Formula  Space group  Case  Method  Result  observed
monoclinic RuPdNi2Ge4  Pm  (001) in-plane biaxial strain of -2.25%, no out-of-plane cell relaxation  LDA  theoretical band gap 0.00 eV  -
CaLi2  I4/mmm  -  AM05  E_form 0.00 eV atom⁻¹  CaLi2 (P63/mmc): formation enthalpy = -8.099 kJ/mol (solution calorimetry in liquid Al)